DFT results

Compound & Space group & Case & measured & Functional & Remark & Atomic volume [A^3/atom] \\
\hline
CdZn$_2$S$_3$ (cadmium zinc sulfide) & P3m1, trigonal & +1.6% equibiaxial strain in (11$\bar{2}$0) & - & PBEsol & - & 21.4 \\
Bi$_3$SbS$_3$Te$_3$ & Pm, monoclinic & - & - & LDA & - & 28.5 \\
LiBa$_2$AgAs$_2$ (lithium barium silver arsenide) & P$\bar{6}$m2, hexagonal & - & - & r2SCAN & - & 27.6 \\
MgTiZn & P4/nmm & - & - & r2SCAN & - & 17.5 \\
BiSbAs$_2$ & R3m, rhombohedral & -0.5% strain applied along the [1$\bar{1}$00] axis & - & r2SCAN+D3(BJ) & - & 28.0 \\
Rb2AgInCl6 double perovskite & Fm-3m & - & - & vdW-DF2 & - & 30.4 \\
ordered Ir$_3$Si$_{0.5}$Ge$_{0.5}$ & I$\bar{4}$2m, tetragonal & - & - & rSCAN & - & 14.1 \\
InZn intermetallic & C2/m, monoclinic & - & - & SevenNet-0 (machine-learned potential) & - & 22.2 \\
Ba4Cd & P-1 & - & - & HSE06 & - & 55.1 \\
Al$_4$N$_3$Sb & P3m1, trigonal & pressure: 3 GPa & - & r2SCAN+SOC & - & 13.9 \\
ordered Mg$_{0.25}$Zn$_{0.75}$S & P3m1, trigonal & - & - & MS1 & - & 20.6 \\
V$_6$CrMo$_3$ intermetallic & Amm2, orthorhombic & - & - & r2SCAN & - & 13.7 \\
Rb2GeSeTe & P21/m & - & - & PBEsol & - & 38.3 \\
palladium monotelluride & R3m, rhombohedral & - & PdTe (P63/mmc): volume 21.17 Å³/atom (diffraction) & HSE06 & - & 22.4 \\
Ir$_4$Cu intermetallic & I4/m, tetragonal & - & - & HSE06 & - & 13.6 \\
InAl$_2$As$_2$Bi & P3m1, trigonal & - & - & MS2 & - & 27.4 \\
Rh$_3$PtAl$_4$ intermetallic & Pmmm, orthorhombic & - & - & PBEsol & - & 13.4 \\
Mg3GeO & Pm-3m & - & - & B3PW91 & - & 14.9 \\
CoNiAg$_4$ intermetallic & P4/mmm, tetragonal & - & - & r2SCAN & - & 15.2 \\
CsKScBiSe$_4$ & P2/m, monoclinic & - & - & r2SCAN & - & 30.2 \\
ordered Cd$_{0.8}$Hg$_{0.2}$Te & R3m, rhombohedral & - & - & r2SCAN & - & 35.3 \\
Sr2Ga2Al2TeS7 & Cm & - & - & PBEsol & - & 23.9 \\
Sn$_2$Ge$_4$SiC & Fmm2, orthorhombic & +1.6% strain applied along the [001] axis & - & SevenNet-0 (machine-learned potential) & doubtful: it relaxed to a cell whose proportions differ from the given one's by over 8% & 22.5 \\
MgPbF$_6$ (magnesium lead fluoride) & Fm$\bar{3}$m, cubic & - & MgPbF6 (R-3): volume 13.88 Å³/atom (diffraction) & PET-MAD-S 1.6 (machine-learned potential) & - & 16.5 \\
PtZn$_2$ intermetallic & P$\bar{3}$m1, trigonal & - & - & vdW-DF-C09 & - & 14.3 \\
RuPt intermetallic & P4/mmm, tetragonal & - & - & vdW-DF-cx & - & 14.3 \\
ordered SrSe$_{0.5}$Te$_{0.5}$ & R3m, rhombohedral & - & - & PBEsol & - & 33.2 \\
Zr$_4$VWN$_6$ (zirconium vanadium tungsten nitride) & C2/m, monoclinic & - & - & r2SCAN+rVV10 & not the ground state & 11.3 \\
ordered In$_{0.5}$Al$_{0.5}$P$_{0.5}$As$_{0.5}$ & Pmm2, orthorhombic & -0.75% strain applied along the [001] axis & - & GFN1-xTB (tight binding) & - & 24.1 \\
ordered In$_{0.125}$Sc$_{0.125}$Al$_{0.75}$N & P3m1, trigonal & - & - & r2SCAN+SOC & - & 11.5 \\
Ba5In & P4/mmm & - & - & MACE-MPA-0 (machine-learned potential) & - & 54.8 \\
Hf2B & R3m & - & - & PBEsol & - & 15.9 \\